Simulation summary

1. Co1 Ge1 Mn2 in F-43m, -2% biaxial strain in the (001) plane: GGA-PBEsol magnetic moment 0.8 μB per atom; vs experimental value: unstrained Co1 Ge1 Mn2 (F-43m): saturation moment per atom 0.7475 μB (polycrystal, 5 K, SQUID)
2. Fe1 Rh4 in I4/m: HSE06 hybrid DFT (remark: not the ground state) magnetic moment 1.0 μB per atom
3. wolframite-type nickel molybdate, +2% biaxial strain in the (010) plane, other dimensions held: HSE12s (remark: not the ground state) magnetic moment 0.3 μB per atom
4. Ag1 Co1 Se2 in I-42d: r2SCAN meta-GGA magnetic moment 0.0 μB per atom
5. Co1 Cu2 Ni3 in P3m1: DFT-LDA magnetic moment 0.5 μB per atom
6. Co1 Mn1 N2 Zn6 in I4/mmm: TM (remark: doubtful) magnetic moment 0.1 μB per atom
7. magnetite (ferroferric oxide) in Fd-3m, at 15 GPa: r2SCAN meta-GGA (remark: doubtful: the run may have ended in a false, metastable or unconverged electronic or spin state) magnetic moment 2.0 μB per atom; vs experimental value: Fe3O4 (magnetite, Fd-3m) at ambient pressure: saturation moment per atom 0.586 μB (0 K)
8. Ti2Te in P63/mmc, on the lattice of Pt2Te: HISS magnetic moment 0.8 μB per atom
9. In3 Li1 Mn4 Sn4 in I4mm: rev-vdW-DF2 magnetic moment 1.1 μB per atom
10. Gd1 Mg10 Y1 in C2/m: r2SCAN meta-GGA magnetic moment 0.6 μB per atom
11. D019 Fe3Ga, -0.8% uniaxial strain along [0001]: HSE06 hybrid DFT magnetic moment 2.2 μB per atom
12. Co1 Ni1 Si2 Zr1 in I-4m2, +1% uniaxial strain along [001]: r2SCAN meta-GGA magnetic moment 0.3 μB per atom